| Compound | Space group | Case | Method | Remark | Result | lab value |
|---|---|---|---|---|---|---|
| Sc3BTl | No. 221 | - | LDA | - | density of states within about 0.2 eV of the Fermi level 0.907 states/eV per atom | - |
| WTaN2 | No. 164 | - | LDA | - | density of states within about 0.2 eV of the Fermi level 0.409 states/eV per atom; mean Fermi velocity 6.016 10⁵ m/s | - |
| TaSiC2 | No. 186 | - | PBE | - | formation energy 0.07 eV per atom | - |
| ordered NbTe1.5Se0.5 | No. 156 | - | SevenNet-0 (machine-learned potential) | doubtful: it includes the strain energy of another functional's geometry | formation energy -0.55 eV per atom | - |
| AlFeLa2O6 | No. 148 | - | r²SCANh | not the ground state | largest spin moment on one atom 4.020 μB | - |
| titanium orthosilicate (TiSiO4) | No. 5 | - | PBEsol | doubtful | hole mass (harmonic mean over directions) 2.067 m_e | - |
| CuAl2B6 | C2/m | - | MACE-MPA-0 (machine-learned potential) | - | shear modulus (Hill average) 49.77 GPa; Young's modulus (Hill average) 137.2 GPa | - |
| VZrCa2O6 | No. 123 | - | PET-OMat-S (machine-learned potential) | without LO-TO splitting | highest zone-center phonon 826 cm⁻¹ | - |
| HfSSe | - | sheet | PBE | - | ionization energy 5.82 eV | - |
| B1 indium nitride | - | - | PBEsol | - | volume 12.5 Å³ per atom | InN (P63mc): volume = 15.39 Å³/atom (diffraction) |
| Gd3AlB | Pm-3m | - | revPBE | - | density of states within about 0.2 eV of the Fermi level 0.993 states/eV per atom; spin polarisation near the Fermi level -63.10 %; largest spin moment on one atom 7.265 μB | - |
| InGa2AsBi2 | No. 8 | - | PET-OMAD-S (machine-learned potential) | - | volume 30.2 Å³ per atom | - |
| ordered K0.5Na0.5BiHf2O6 | No. 25 | biaxially strained by +1% in the (100) plane | SevenNet-l3i5 (machine-learned potential) | - | volume 14.5 Å³ per atom | - |
| hexagonal ReB2 | P63/mmc | at 2 GPa | LDA | - | volume 8.8 Å³ per atom | ReB2 (P63/mmc) at ambient pressure: volume = 9.08 Å³/atom (diffraction) |
| GeRuSe4 | No. 65 | under 2 GPa | PBE | - | density of states within about 0.2 eV of the Fermi level 0.790 states/eV per atom | - |
| Ba2TiSnO6 | Pmm2 | -0.8% uniaxial strain along [001] | PBE | - | calculated smallest direct gap 2.201 eV | - |